Computed values

According to GGA-PBE, InTiPd2 [Fm-3m, no. 225] has a formation energy per atom of -0.57 eV per atom.
At the r²SCAN level, InZr3B [Pm-3m, no. 221] shows a formation energy per atom of -0.51 eV per atom.
According to r2SCAN+rVV10, beta-HfNI has a formation energy per atom of -1.64 eV per atom.
At the HSE level, Mn3KO4 [I-4, no. 82] shows a formation energy per atom of -1.72 eV per atom.
According to r²SCAN, Sn2Pd6B [Fm-3m, no. 225] has a formation energy per atom of -0.41 eV per atom.
According to r²SCAN, SnAg2BaS4 [I-42m, no. 121] has a formation energy per atom of -0.92 eV per atom.
At the r2SCAN+D4 level, C7H12N2Cl2 [C2/m, no. 12] shows a formation energy per atom of -0.18 eV per atom.
At the r²SCAN level, Zr3O9S [P-3, no. 147] shows a formation energy per atom of -3.00 eV per atom.
At the r2SCAN+rVV10 level, AlP3O9 [I-42d] shows a formation energy per atom of -2.55 eV per atom.
According to r2SCAN+rVV10, La2C [P-3m1, no. 164] has a formation energy per atom of -0.22 eV per atom.
At the r²SCAN level, BaZnTl [P63/mmc] shows a formation energy per atom of -0.36 eV per atom.
At the r²SCAN level, ZrCaO3 [Cc, no. 9] (spin polarization neglected) shows a formation energy per atom of -3.59 eV per atom. In the lab, ZrCaO3 (Pnma) shows a formation enthalpy of -1767 kJ/mol (298 K, Kubaschewski's thermochemical tables).
At the r²SCAN level, In2PtNa [Cmcm, no. 63] shows a formation energy per atom of -0.51 eV per atom.
According to r2SCAN+rVV10, Pb2HF10P [P-1, no. 2] has a formation energy per atom of -2.63 eV per atom.
At the HSEsol level, Sr3KGeCl3 [I4132, no. 214] shows a formation energy per atom of -1.72 eV per atom.
According to r²SCAN, ZnMoTi2 [Fm-3m, no. 225] has a formation energy per atom of -0.18 eV per atom.
At the r2SCAN+U level, VF2 [Pa-3, no. 205] shows a formation energy per atom of -2.98 eV per atom.
According to r2SCAN+U, LaFeMoO6 [C2/m] has a formation energy per atom of -2.46 eV per atom.
At the r²SCAN level, Fe2Mn2Se5 [P1, no. 1] shows a formation energy per atom of -0.57 eV per atom.
According to r²SCAN, V2Pb2BaO8 [R-3m, no. 166] has a formation energy per atom of -2.42 eV per atom.
At the HSE level, GeO2 [R3, no. 146] shows a formation energy per atom of -1.66 eV per atom. As measured, GeO2 (quartz type, P3121) has a formation enthalpy of -131.7 kcal/mol.
According to PBE+U, VCsI3 [P63/mmc, no. 194] has a formation energy per atom of -1.05 eV per atom.
At the r²SCAN level, MoMg3Li5O8F [P31m, no. 157] shows a formation energy per atom of -2.58 eV per atom.
At the r²SCAN level, tetragonal MoB shows a formation energy per atom of -0.53 eV per atom. Experiment gives MoB (I41/amd) a formation enthalpy of -103.9 kJ/mol, or -0.5384 eV/atom (powder, 298 K).